At the DFT-r2SCAN level, rhombohedral Li8TaNb7O24 (space group R3) shows a shear modulus of 70 GPa and a Young's modulus of 176 GPa.
At the r²SCAN+rVV10 level, MgO shows a shear modulus of 138 GPa and a Young's modulus of 326 GPa. As measured, MgO (Fm-3m) has a shear modulus of 130.8 GPa and a Young's modulus of 320 GPa (cubic).
At the r²SCAN+rVV10 level, orthorhombic CoSn3 (space group Cmce) (spin polarisation off) shows a shear modulus of 54.3 GPa and a Young's modulus of 135 GPa. Experimentally, CoSn3 (phase not stated) has a Young's modulus of 98.5 GPa.
According to DFT-r2SCAN, monoclinic BaPt2P3 (space group P2_1/c) has a shear modulus of 36 GPa and a Young's modulus of 95 GPa.
According to DFT-r2SCAN, rhombohedral Ca3Pd7C2 (space group R-3m) has a shear modulus of 39 GPa and a Young's modulus of 106 GPa.
At the r²SCAN+rVV10 level, tetragonal CdZnTe2 (space group I-42d) shows a shear modulus of 19 GPa and a Young's modulus of 49 GPa.
According to r²SCAN+rVV10, rhombohedral LaGaTe2 (space group R-3m) has a shear modulus of 20 GPa and a Young's modulus of 50 GPa.
According to DFT-r2SCAN, orthorhombic CaAl2Se2S2 (space group Ama2) has a shear modulus of 24 GPa and a Young's modulus of 61 GPa.
According to DFT-r2SCAN, YCu4Al2 (space group I4/mmm) has a shear modulus of 59 GPa and a Young's modulus of 153 GPa.
According to r²SCAN+rVV10, Cd4BeTe5 (space group Imm2) has a shear modulus of 17 GPa and a Young's modulus of 44 GPa.
At the DFT-PBEsol level, orthorhombic Hf3Fe2Si3 (space group Cmcm) shows a shear modulus of 104 GPa and a Young's modulus of 262 GPa.
At the r²SCAN+U level, CrVO4-type VPO4 (space group Cmcm) shows a shear modulus of 69 GPa and a Young's modulus of 173 GPa.
At the DFT-r2SCAN level, zinc-blende InAs (space group F-43m) shows a shear modulus of 29 GPa and a Young's modulus of 74 GPa. In experiments on it, the shear modulus is 29.5 GPa (isotropic average of measured elastic constants) and the Young's modulus is 76 GPa (polycrystal).
At the r²SCAN+rVV10 level, trigonal Cd5Te4Se (space group P3m1) shows a shear modulus of 13 GPa and a Young's modulus of 36 GPa.
According to DFT-r2SCAN, Bi(SO4)F (space group C2/m) has a shear modulus of 17 GPa and a Young's modulus of 47 GPa.
According to DFT-r2SCAN, orthorhombic Zr2Rh5Ga (space group Pbam) has a shear modulus of 96 GPa and a Young's modulus of 251 GPa.